MgZrAuZn (space group F-43m, #216), keeping the MgZrAuAg lattice by PET-OMat-S (machine-learned potential) (remark: without LO-TO splitting) → highest zone-center phonon 221 cm-1
wurtzite CdTe (space group P63mc), +1% uniaxial strain along [0001], other dimensions held by DFT-HSE06 (remark: without LO-TO splitting) → highest zone-center phonon 137 cm-1 [measured: unstrained CdTe (F-43m): highest zone-centre phonon = 141 cm⁻¹ (Raman scattering)]
In2C3N6 (space group C2/m), -3% uniaxial strain along [100] by DFT-r2SCAN (remark: without LO-TO splitting) → highest zone-center phonon 2136 cm-1
Nb3Sb (space group Pm-3n), at 2 GPa by DFT-PBEsol (remark: without LO-TO splitting) → highest zone-center phonon 254 cm-1 [measured: Nb3Sb (Pm-3n) at ambient pressure: highest zone-centre phonon = 264.6 cm⁻¹ (single crystal, 33 K, Raman scattering)]
Y3PdGa2 (space group P4/mmm) by DFT-PBEsol (remark: without LO-TO splitting) → highest zone-center phonon 182 cm-1
Sc3SeP2 (space group Immm) by DFT-PBEsol (remark: without LO-TO splitting) → highest zone-center phonon 341 cm-1
CsCaCO3F (space group P-6m2) by DFT-r2SCAN (remark: without LO-TO splitting) → highest zone-center phonon 1473 cm-1
Sr4ZnO5 (space group I4/mmm, #139) by DFT-r2SCAN (remark: without LO-TO splitting) → highest zone-center phonon 654 cm-1
BaSi2 (space group P6/mmm) by DFT-PBEsol (remark: without LO-TO splitting) → highest zone-center phonon 439 cm-1 [measured: BaSi2 (orthorhombic, Pnma): highest zone-centre phonon = 486 cm⁻¹ (film, Raman microscopy)]
SrPdSb (space group P-6m2, #187) by DFT-PBEsol (remark: without LO-TO splitting) → highest zone-center phonon 197 cm-1
Ca3AlGa2Si2NbO14 (space group C2), -0.5% uniaxial strain along [100] by DFT-r2SCAN (remark: without LO-TO splitting) → highest zone-center phonon 998 cm-1
Zr3S4Te2 (space group P-3m1, #164), pressure: 6 GPa by r2SCAN+rVV10 (remark: without LO-TO splitting) → highest zone-center phonon 351 cm-1
epsilon-FeSi-type NiSi, (001) biaxial strain, ε∥ = -3%, ε⊥ = 0 by DFT-PBEsol (remark: without LO-TO splitting) → highest zone-center phonon 434 cm-1 [measured: NiSi (Pnma): highest zone-centre phonon = 398 cm⁻¹ (film, Raman scattering at room temperature)]
ZnMoN2 (space group P63/mmc, #194) by DFT-PBEsol (remark: without LO-TO splitting) → highest zone-center phonon 724 cm-1
Y2NiZn (space group Fm-3m) by DFT-PBEsol (remark: without LO-TO splitting) → highest zone-center phonon 171 cm-1
Bi2O2Se (space group I4/mmm, #139), [001]–[110] shear strain: +1.5% by DFT-r2SCAN (remark: without LO-TO splitting) → highest zone-center phonon 434 cm-1
BaAl2O4 (space group P6322, #182) by DFT-r2SCAN (remark: without LO-TO splitting) → highest zone-center phonon 970 cm-1
famatinite Cu3SbS4, under uniaxial strain of +1% in the [100] direction by DFT-PBEsol (remark: without LO-TO splitting) → highest zone-center phonon 305 cm-1 [measured: Cu3SbS4 (I-42m): highest zone-centre phonon = 344 cm⁻¹ (film, Raman)]
NaBa4CuC2O10 (space group I-42m, #121), pressure: 6 GPa by DFT-r2SCAN (remark: without LO-TO splitting) → highest zone-center phonon 1471 cm-1
WSi (space group P4/nmm, #129) by DFT-PBEsol (remark: without LO-TO splitting) → highest zone-center phonon 385 cm-1
Bi2Sn3As6 (space group R3m, #160) by SevenNet-l3i5 (machine-learned potential) (remark: without LO-TO splitting) → highest zone-center phonon 166 cm-1
K2CuCl (space group Cmcm, #63) by DFT-r2SCAN (remark: without LO-TO splitting) → highest zone-center phonon 238 cm-1
LuZrZnCd (space group I4/mmm, #139) by DFT-PBEsol (remark: without LO-TO splitting) → highest zone-center phonon 195 cm-1
Ga4SnSb2Te (space group I-42m, #121) by DFT-PBEsol (remark: without LO-TO splitting) → highest zone-center phonon 232 cm-1
RbVCl6 (space group F-43m, #216) by DFT-PBEsol (remark: without LO-TO splitting) → highest zone-center phonon 341 cm-1
ScPd2Zn2 (space group P-3m1, #164) by DFT-HSE06 (remark: without LO-TO splitting) → highest zone-center phonon 228 cm-1
BeTe (space group F-43m), -2.25% uniaxial strain along [110], other dimensions held by DFT-HSE06 (remark: without LO-TO splitting) → highest zone-center phonon 495 cm-1 [measured: BeTe (F-43m): highest zone-centre phonon = 461 cm⁻¹ (film, Raman scattering)]
PbSe2 (space group Pa-3, #205), biaxially strained by -1.2% in the (111) plane by DFT (LDA) (remark: without LO-TO splitting) → highest zone-center phonon 261 cm-1
YInS2 (space group P63/mmc, #194) by DFT-r2SCAN (remark: without LO-TO splitting) → highest zone-center phonon 307 cm-1
Hg7Se6Te (space group R3m, #160) by DFT-r2SCAN (remark: without LO-TO splitting) → highest zone-center phonon 174 cm-1
VRhSn (space group F-43m) by PET-MAD-S 1.6+D3(BJ) (machine-learned potential) (remark: without LO-TO splitting) → highest zone-center phonon 231 cm-1
CsRbCd2P2 (space group P4mm, #99), biaxially strained by +1.6% in the (001) plane by DFT-HSE06 (remark: without LO-TO splitting) → highest zone-center phonon 237 cm-1